Formula & Space group & Case & experiment & Functional & Remark & Result \\
\hline
VWSi2 & Pmmm, orthorhombic & - & - & PET-MAD-S 1.6 (machine-learned potential) & - & energy of formation -0.05 eV/atom \\
ordered Cu3P1.5As0.5 & R-3m, rhombohedral & - & - & PBE & doubtful & density of states within about 0.2 eV of the Fermi level 0.597 states/eV per atom \\
B2 LuAu & - & - & - & PET-MAD-S 1.6 (machine-learned potential) & - & energy of formation -0.92 eV/atom \\
tungsten dioxide & P4_2/mnm, tetragonal & on the lattice of SnO2 & - & PBEsol & - & mean distance to the nearest neighbour 2.012 Å; mean distance from the W site to its 6 nearest neighbours 2.076 Å \\
21R-silicon carbide & - & -0.75% uniaxial strain along [0001] & unstrained SiC (P3m1): volume = 10.35 Å³/atom (diffraction) & PBE & - & volume 10.4 Å³/atom \\
NiAs-type CrTe & P63/mmc & -3% biaxial strain in the (0001) plane, other dimensions held & - & BLYP & doubtful & energy relative to the unstrained cell 17.37 meV/atom; mean in-plane stress, positive in tension -3.787 GPa \\
Cs2CuF6 & Fm-3m & -3% uniaxial strain along [111] & - & r²SCAN+D3(BJ) & - & calculated band gap 0.00 eV \\
Sr2CoMoO6 & Fm-3m, cubic & at 2 GPa & - & vdW-DF-cx & - & density of states within about 0.2 eV of the Fermi level 0.193 states/eV per atom; spin polarisation near the Fermi level 89.74 %; largest spin moment on one atom 0.964 μB \\
BiSbS3 & - & 2D sheet, on the lattice of BiSbSe3 & - & WC & - & calculated smallest direct gap 1.063 eV \\
MgMn & Pm-3m, cubic & - & - & AM05 & not the ground state & net moment 1.70 μB/atom \\
ScAl3O6 & Cm, monoclinic & - & - & PBEsol & - & hole mass (harmonic mean over directions) 3.692 m_e \\
Au2CuIn & P3m1, trigonal & - & - & PW91 & doubtful: it includes the strain energy of another functional's geometry & energy of formation 0.08 eV/atom \\
PrMn2CoAl2 & Pmma, orthorhombic & - & - & PBE & - & volume 17.9 Å³/atom \\
SnFCl & P4/nmm & - & SnFCl (Pnma): volume = 22.59 Å³/atom (diffraction) & SevenNet-l3i5 (machine-learned potential) & - & volume 20.5 Å³/atom \\
rocksalt titanium mononitride & - & +0.75% biaxial strain in the (001) plane & - & AM05 & - & density of states within about 0.2 eV of the Fermi level 0.408 states/eV per atom; mean Fermi velocity 7.277 10⁵ m/s; energy relative to the unstrained cell 2.269 meV/atom; mean in-plane stress, positive in tension 5.142 GPa \\
MoSSe & P-6m2, hexagonal & +3% biaxial strain in the (0001) plane & - & GLLB-SC & - & calculated smallest direct gap 0.587 eV \\